When TiMo3Se8 [P-6m2] is calculated with rVV10, the formation energy per atom is -0.67 eV/atom.
When K2CuPCl6 [Fm-3m, No. 225] is calculated with rev-vdW-DF2, the wavenumber of the lowest-lying optical phonon at the Brillouin zone centre (negative if imaginary) is -41.37 cm^-1.
When unstrained CsCuCl3 (P6122) is measured, the volume is 26.94 Å³/atom (diffraction). We ran DFT (PBEsol) on CsCuCl3 (cesium copper trichloride) [C222_1, No. 20] (+0.5% biaxial strain in the (001) plane) and found that its volume per atom is 25.9 Å^3/atom.
Measurements on Ca2TiSiO6 (Fm-3m) find a volume of 10.17 Å³/atom (diffraction). When Ca2TiSiO6 [Fm-3m] is calculated with rigid-ion Morse (force field), the volume per atom is 10.5 Å^3/atom.
Experiment gives TiO2 (P42/mnm) a volume of 10.41 Å³/atom (diffraction). When titanium dioxide(B) is calculated with DFT (PBEsol), the volume per atom is 11.8 Å^3/atom.
When a 2D sheet of InSbSeTe2 (on the lattice of BiSbSeTe2) is calculated with hybrid DFT (HSE06), the computed min. direct gap is 1.260 eV.
When ReNi2Si [Fm-3m] (on the lattice of MnNi2Si) is calculated with DFT (PBEsol) (remark: doubtful), the maximum site-projected spin moment is 0.000 μ_B.
When Fe2Si3 [P-4c2] is calculated with PET-OMat-S+D3(BJ) (machine-learned potential) (remark: without LO-TO splitting), the maximum zone-center phonon frequency (no LO-TO splitting) is 528 cm^-1.
When MnFe2CoNi8 [P4/mmm, No. 123] is calculated with DFT (PBE), the net magnetization is 1.28 Bohr magnetons per atom.
In experiments on V3Ge (Pm-3n), the volume is 13.61 Å³/atom (diffraction). We ran DFT (PBEsol) on A15-type V3Ge and found that its volume per atom is 13.0 Å^3/atom.
We ran hybrid DFT (HSE06) on Pb2ZrTiO6 (PZT 50/50) [Pmm2, No. 25] and found that its computed energy band gap is 3.60 eV.
We ran EAM (force field) on TiCoAl2 [Fm-3m] and found that its wavenumber of the lowest-lying optical phonon at the Brillouin zone centre (negative if imaginary) is 139.6 cm^-1.